cubic MgZn₃S₄ [#215], (001) in-plane biaxial strain of -3%
functional: evGW0@PBEsol
calculated bandgap: 3.78 eV
experiment: Zn0.75Mg0.25S (alloy, P63mc): band gap = 3.95 eV (film, 300 K, optical transmission)

monoclinic YScAl₂N₄ [#12], (001) in-plane biaxial strain of +4.5%
functional: RS-DDH
calculated bandgap: 1.67 eV

orthorhombic MgZnPtO₄ [#74]
functional: DFT-PBEsol
calculated bandgap: 0.91 eV

monoclinic CoFI [#11]
functional: HISS
calculated bandgap: 3.11 eV